DFT results

| Compound | Symmetry | Method | Volume [Å³/atom] | observed |
|---|---|---|---|---|
| BiLa₃O₇ | Cmcm, orthorhombic | r2SCAN+rVV10 | 15.8 | - |
| SnCuHf | P6₃mc, hexagonal | r2SCAN | 18.4 | - |
| LiGeSbTe3 | Imm2 | r2SCAN | 28.1 | - |
| Pd₃Gd | Pm3̄m, cubic | r2SCAN | 17.4 | volume = 16.98 Å³/atom (diffraction) |
| In₂Zn₃Te₆ | R3, rhombohedral | r2SCAN+U | 32.3 | - |
| Zr₄AlN₃ | P6₃/mmc, hexagonal | r2SCAN | 14.2 | - |
| Fe₂Mn₃ | R3̄m, rhombohedral | r2SCAN | 13.5 | - |
| hexagonal dysprosium indate | - | HSE06 | 13.9 | - |
| BaCdGa4O8 | P-31m | r2SCANh | 13.3 | - |
| RePd | P4/mmm | r2SCAN | 14.6 | - |
| Tb2SeS | R3m | r2SCAN | 22.8 | - |
| ordered Mg₀.₅Zn₀.₅Al | Cmcm, orthorhombic | r2SCAN | 17.4 | - |